Calculated properties

1. Pb3CdSnTe5 [R3m], +0.8% biaxial strain in the (0001) plane: SG4 calculated direct band gap 0.518 eV
2. Ni4Mn [No. 87]: HSE12 density of states within about 0.2 eV of the Fermi energy 0.250 states/eV per atom, spin polarization around the Fermi energy -21.26 %, largest atomic spin magnetic moment 3.967 Bohr magnetons [measured: Ni0.8Mn0.2 (alloy): ordered moment 0.98 μB (for Mn, 96 K, in 20 kOe field, neutron diffuse scattering)]
3. Sn6AgBa [No. 123]: PBEsol density of states within about 0.2 eV of the Fermi energy 0.443 states/eV per atom
4. InCuF4 [No. 215], at 4 GPa: HSE06 calculated electronic band gap 0.63 eV
5. IrAuF6 [R-3]: SevenNet-0 (machine-learned potential) (remark: doubtful: it relaxed to a cell whose proportions differ from the given one's by over 8%) C44 11.74 GPa, ν (Hill average) 0.293
6. La2Te2HF [No. 187]: HSE06 calculated electronic band gap 2.23 eV
7. Cd3MnTe4 [R3m], spins alternating (0001) planes: r2SCAN largest atomic spin magnetic moment 4.444 Bohr magnetons, total energy relative to the ferromagnetically initialized calculation -0.41 meV per Mn atom
8. TaZrHfO6 [No. 65]: r2SCAN density of states within about 0.4 eV of the Fermi energy 0.509 states/eV per atom, ΔE relative to the I4mm configuration 7.643 meV/atom
9. nitrogen [No. 71], at 3 GPa: DD-r2SCANH calculated direct band gap 13.39 eV [measured: N2 (Pa-3): optical gap 8.5 eV (film, 6 K, VUV absorption)]
10. iridium tetrafluoride [No. 43], -1% biaxial strain in the (100) plane: r2SCAN largest atomic spin magnetic moment 0.697 Bohr magnetons, energy relative to the unstrained structure 0.834 meV/atom, mean in-plane normal stress in the tension-positive convention -0.574 GPa
11. NiCu5Cr2 [No. 139]: PBEsol K0 159 GPa
12. PbBeNa2P2 [No. 156]: LDA V/N 20.7 Å³ per atom